Computed values

We ran PBEsol on Ca1 Cu1 La1 Rh1 in Amm2, no. 38 and found that its volume is 22.6 Å³ per atom.

We ran SevenNet-l3i5 (machine-learned potential) on HfZrTi2N4 in Pmm2 and found that its volume is 10.7 Å³ per atom.

We ran r²SCAN on La1 Rh1 Si1 in P4/nmm, no. 129 and found that its volume is 22.0 Å³ per atom.

We ran vdW-DF-cx on Ag1 Ca1 Ni1 Si2 in F222, no. 22 and found that its volume is 17.1 Å³ per atom.

When WMoSe4 in Cm (at 4 GPa) is calculated with optPBE-vdW, the volume is 19.9 Å³ per atom.

When La2 O2 Pb1 Sn1 in P4mm, no. 99 is calculated with HISS, the volume is 23.7 Å³ per atom.

When Au5 Ir2 in C2/m, no. 12 is calculated with r²SCAN, the volume is 16.6 Å³ per atom.

In the lab, Sb2Se3 (Pnma) shows a volume of 26.92 Å³/atom (diffraction). We ran rVV10 on orthorhombic Sb2Se3 in Pnma and found that its volume is 28.8 Å³ per atom.

We ran SevenNet-0 (machine-learned potential) on Au3 Cr2 Ni1 Pd2 in Fmmm, no. 69 and found that its volume is 15.7 Å³ per atom.

We ran HSE06 on Ca4PAsI2 in P2/m and found that its volume is 30.6 Å³ per atom.

When C2 Ta2 W1 Zr1 in P3m1, no. 156 is calculated with rSCAN, the volume is 14.1 Å³ per atom.

When AlB3N4 in P-43m (at 4 GPa) is calculated with PET-OMat-S (machine-learned potential), the volume is 7.0 Å³ per atom.